First-principles data

OFR2 predicts that rhombohedral SrIn2P2 (space group #166) has an average volume per atom of 25.9 Å³/atom. Measurements on SrIn2P2 (P63/mmc) find a volume of 25.86 Å³/atom (90 K, diffraction).
DFT-PBEsol gives monoclinic PbCO2Cl (space group #12) (+2% biaxial strain in the (010) plane) (remark: doubtful: two programs disagree under PBEsol) an ε(0) of 28.7.
DFT-PBEsol predicts that orthorhombic CsAuCdSe2 (space group #67) (-1.5% biaxial strain in the (001) plane) has an average volume per atom of 29.5 Å³/atom.
PBEsol+D3(BJ) gives tetragonal AuCuGa2Se4 (space group #82) an enthalpy of formation of -0.31 eV/atom.
DFT-PBEsol predicts that cubic Sr2PtPd (space group #225) (on the lattice of Ca2PtPd) (remark: doubtful) has an average Fermi velocity of 3.299 10⁵ m/s.
rVV10 predicts that trigonal palladium diselenide (space group #164) (on the lattice of PdTe2) (remark: without LO-TO splitting) has a highest-frequency Γ mode without LO–TO splitting of 183 cm^-1. In the lab, unstrained PdSe2 (orthorhombic puckered pentagonal layered, Pbca) shows a highest zone-centre phonon of 271.5 cm⁻¹ (300 K, Raman).
MEAM (force field) gives CrCo4 (space group I4/m) a B0 of 193 GPa.
DFT-PBEsol predicts that Cd5S2Se3 (space group R3m) (+1% biaxial strain in the (0001) plane, other dimensions held) has an elastic strain energy of 2.054 meV/atom and a direction-averaged in-plane stress σip (positive for tension) of 1.208 GPa.
DFT (r2SCAN) gives monoclinic GaAlB2P4 (space group #6) (-0.8% biaxial strain in the (100) plane) an average volume per atom of 15.7 Å³/atom.
MS1 gives tetragonal ScPdGa5 (space group #123) a density of electronic states g(E) within roughly 0.2 eV on either side of the Fermi level of 0.331 states/eV per atom.
PET-OMat-S+D3(BJ) (machine-learned potential) gives In6As5Sb (space group Pmm2) an average volume per atom of 29.6 Å³/atom.
rSCAN gives monoclinic Ba4SiGeTe8 (space group #6) (remark: doubtful: it includes the strain energy of another functional's geometry) an enthalpy of formation of -1.24 eV/atom.